First-principles data

VF3 (space group R-3c, No. 167), bands: r2scan, kelvin: 600 by r²SCAN+DMFT on the frontier bands at 600 K, paramagnetic → paramagnetic DMFT energy gap in a low-energy model of the frontier bands 4.2 eV, long-time local moment mz (frontier-band DMFT, PM phase) 2 μB, z component of the instantaneous local moment in frontier-band DMFT 2 μB
Li2CrO3 (space group C2/m), bands: r2scan, kelvin: 600 by r²SCAN+DMFT on the frontier bands at 600 K, paramagnetic → paramagnetic DMFT energy gap in a low-energy model of the frontier bands 2.2 eV, long-time local moment mz (frontier-band DMFT, PM phase) 2 μB, z component of the instantaneous local moment in frontier-band DMFT 2 μB
3R-AgNiO2 (space group R-3m), bands: r2scan, kelvin: 600 by r²SCAN+DMFT on the frontier bands at 600 K, paramagnetic → paramagnetic DMFT energy gap in a low-energy model of the frontier bands 0.0 eV, long-time local moment mz (frontier-band DMFT, PM phase) 0.7 μB
orthorhombic AgF2, bands: r2scan, kelvin: 600 by r²SCAN+DMFT on the frontier bands at 600 K, paramagnetic → paramagnetic DMFT energy gap in a low-energy model of the frontier bands 1.7 eV, long-time local moment mz (frontier-band DMFT, PM phase) 1 μB, z component of the instantaneous local moment in frontier-band DMFT 0.99 μB; vs expt.: AgF2 (alpha-AgF2, Pbca): band gap = 2.2 eV (ceramic, spectroscopic ellipsometry)
TcTiO4 (space group I41md, No. 109), bands: r2scan, kelvin: 600 by r²SCAN+DMFT on the frontier bands at 600 K, paramagnetic → paramagnetic DMFT energy gap in a low-energy model of the frontier bands 1.4 eV, long-time local moment mz (frontier-band DMFT, PM phase) 2.9 μB
NiMg3O4 (space group Pm-3m, No. 221), bands: r2scan, kelvin: 600 by r²SCAN+DMFT on the frontier bands at 600 K, paramagnetic → paramagnetic DMFT energy gap in a low-energy model of the frontier bands 5.6 eV, long-time local moment mz (frontier-band DMFT, PM phase) 2 μB, z component of the instantaneous local moment in frontier-band DMFT 1.99 μB
CrRbCl3 (space group I4/mcm, No. 140), kelvin: 600 by PBEsol+DMFT on the frontier bands at 600 K, paramagnetic → paramagnetic DMFT energy gap in a low-energy model of the frontier bands 2.3 eV, long-time local moment mz (frontier-band DMFT, PM phase) 4 μB, z component of the instantaneous local moment in frontier-band DMFT 3.99 μB
VBr3 (space group P-1, No. 2), bands: r2scan, kelvin: 600 by r²SCAN+DMFT on the frontier bands at 600 K, paramagnetic → paramagnetic DMFT energy gap in a low-energy model of the frontier bands 1.9 eV, long-time local moment mz (frontier-band DMFT, PM phase) 2 μB, z component of the instantaneous local moment in frontier-band DMFT 2 μB
SrCoGe2O6 (space group R3), kelvin: 600 by PBEsol+DMFT on the frontier bands at 600 K, paramagnetic → paramagnetic DMFT energy gap in a low-energy model of the frontier bands 3.0 eV, long-time local moment mz (frontier-band DMFT, PM phase) 3 μB, z component of the instantaneous local moment in frontier-band DMFT 3 μB
NiK2F5 (space group P4/mmm, No. 123), kelvin: 600 by PBEsol+DMFT on the frontier bands at 600 K, paramagnetic → paramagnetic DMFT energy gap in a low-energy model of the frontier bands 4.8 eV, long-time local moment mz (frontier-band DMFT, PM phase) 2.3 μB, z component of the instantaneous local moment in frontier-band DMFT 2.29 μB
orthorhombic LaTiO3 (space group Pnma), kelvin: 600 by PBEsol+DMFT on the frontier bands at 600 K, paramagnetic → paramagnetic DMFT energy gap in a low-energy model of the frontier bands 0.8 eV, long-time local moment mz (frontier-band DMFT, PM phase) 1 μB, z component of the instantaneous local moment in frontier-band DMFT 1 μB; vs expt.: LaTiO3 (Pnma): band gap = 0.2 eV (300 K, optical conductivity)
CuN2O6 (space group P21/c, No. 14), kelvin: 600 by PBEsol+DMFT on the frontier bands at 600 K, paramagnetic → paramagnetic DMFT energy gap in a low-energy model of the frontier bands 3.4 eV, long-time local moment mz (frontier-band DMFT, PM phase) 1 μB, z component of the instantaneous local moment in frontier-band DMFT 1 μB
double perovskite CuSr2TeO6, bands: r2scan, kelvin: 600 by r²SCAN+DMFT on the frontier bands at 600 K, paramagnetic → paramagnetic DMFT energy gap in a low-energy model of the frontier bands 2.2 eV, long-time local moment mz (frontier-band DMFT, PM phase) 1 μB
NbZrSr2O6 (space group P21/c, No. 14), bands: r2scan, kelvin: 600 by r²SCAN+DMFT on the frontier bands at 600 K, paramagnetic → paramagnetic DMFT energy gap in a low-energy model of the frontier bands 0.0 eV, long-time local moment mz (frontier-band DMFT, PM phase) 0.5 μB
VRb2Cl6 (space group I4/mmm, No. 139), bands: r2scan, kelvin: 600 by r²SCAN+DMFT on the frontier bands at 600 K, paramagnetic → paramagnetic DMFT energy gap in a low-energy model of the frontier bands 3.1 eV, long-time local moment mz (frontier-band DMFT, PM phase) 1 μB
La2FeO2S2 (space group Pccm), bands: pbesol, kelvin: 600 by PBEsol+DMFT on the frontier bands at 600 K, paramagnetic → paramagnetic DMFT energy gap in a low-energy model of the frontier bands 0.0 eV, long-time local moment mz (frontier-band DMFT, PM phase) 3.9 μB